First-principles data

formula; space group; system; theory; remark; result; observed
Ag2HgGeSSe3; Cm; -; DFT-PBEsol; without LO-TO splitting; top zone-centre optical mode 339 cm⁻¹; -
CS2; Cmce; at 1.5 GPa; r2SCAN+D3(BJ); without LO-TO splitting; top zone-centre optical mode 1577 cm⁻¹; CS2 (Cmce) at ambient pressure: highest zone-centre phonon 1530 cm⁻¹ (ATR infrared)
ordered ZrTiGe0.5Si0.5; #99; (001) plane strained biaxially by +1%; OFR2; -; "density of states N(E) averaged over approximately EF ± 0.2 eV 0.863 states/eV per atom; strain energy 2.757 meV per atom; average in-plane stress (tensile positive) 2.586 GPa"; -
Mo2AlSb3; #115; -; DFT-PBEsol; -; "density of states N(E) averaged over approximately EF ± 0.2 eV 0.744 states/eV per atom; near-EF spin polarization 30.79 %; largest local spin magnetic moment μ_spin 0.397 Bohr magnetons; direction-averaged Drude plasma frequency 2.565 eV; ωp (basal plane) 2.670 eV; ħω_p,c 2.342 eV"; -
Au4Al3; #139; -; DFT-HSE06; -; density of states N(E) averaged over approximately EF ± 0.2 eV 0.115 states/eV per atom; -
1T-PdSe2; P-3m1; +2.25% shear strain between [0001] and [1-100]; PET-OMat-S (machine-learned potential); -; min. optical phonon freq. at Γ (imag. as negative) 117.3 cm⁻¹; -
yttrium dialuminide; #191; -; DFT (LDA); -; formation enthalpy -0.54 eV per atom; YAl2 (Fd-3m): formation enthalpy -160 kJ/mol (give or take 0.026, at 298 K, by high-temperature Calvet calorimetry)
ordered CdS0.5Se0.25Te0.25; #38; -; DFT-PBEsol; -; theoretical energy band gap 0.27 eV; -
La2AgCu; #225; -; BEEF-vdW; -; min. optical phonon freq. at Γ (imag. as negative) 63.83 cm⁻¹; -
ordered NbAs0.5P0.5; #26; -; PET-OMAD-S (machine-learned potential); -; B0 144 GPa; -
WAlO4; #65; -; DFT-PBEsol; -; volume 9.9 A^3/atom; WAlO4 (C2/m): volume 9.78 Å³/atom (diffraction)
MgCN2; R-3m; +2% biaxial strain in the (0001) plane, other dimensions held; DFT-r2SCAN; -; "min. optical phonon freq. at Γ (imag. as negative) 247.1 cm⁻¹; average ε∞ 3.182; zero-frequency electronic refractive index (directional average) 1.784; optical birefringence (extraordinary minus ordinary) 0.500"; -
Cd6TeSe5; #157; -; WC; doubtful: it includes the strain energy of another functional's geometry; ΔE_mix vs. P63mc CdSe and P63mc CdTe 4.445 meV per atom; -
Ba2CuAgCd2S5; #8; -; DFT-PBEsol; -; "polycrystalline longitudinal sound velocity 3.687 km/s; vt (polycrystal) 1.941 km/s; Debye temperature (elastic) 228.4 K"; -
B2NP; #115; pressurized to 4 GPa; r2SCAN-L; -; volume 8.5 A^3/atom; -
Na2AgAsO4; #82; -; rev-vdW-DF2; -; formation enthalpy -1.41 eV per atom; -